Simulation summary

Crystal  Symmetry  System  Method  Remark  Volume per atom [Å³ per atom]  measured
ordered Cs0.5K0.5  Pm-3m  (001) in-plane biaxial strain of -2%  r²SCAN  -  98.1  -
ReO3-type aluminium trifluoride  -  (001) in-plane biaxial strain of +1%  r²SCAN  -  11.8  unstrained AlF3 (R-3c): volume 10.90 Å³/atom (diffraction)
spinel LiTi2O4  -  (001) in-plane biaxial strain of +1.5%  GGA-PBEsol  -  10.7  unstrained LiTi2O4 (Fd-3m): volume 10.55 Å³/atom (diffraction)
ordered Cd0.2Zn0.8S  R3m  -  PW91  -  21.1  -
MnFe3  P4/mmm  -2% biaxial strain in the (110) plane  RPBE  -  11.4  -
SnC7  Pmm2  pressurized to 2 GPa  LDA  -  7.5  -
Fe4Ni  R-3m  -  r²SCAN  -  11.8  -
Cu2SeTe  P-6m2  +1.6% uniaxial strain along [0001]  PET-OMAD-S (machine-learned potential)  -  18.2  -
TiVGe4  F222  (001) in-plane biaxial strain of -0.8%  GGA-PBEsol  -  14.7  -
La2ScO2  I4/mmm  -  r²SCAN  doubtful: a missing or small moment may come from starting with too little spin, or none  27.7  -
ZnZr2NiIn  Cmmm  pressurized to 2.5 GPa  PET-OMAD-S (machine-learned potential)  -  17.3  -
NbVO5  Cm  -  PET-OMat-S (machine-learned potential)  -  13.8  -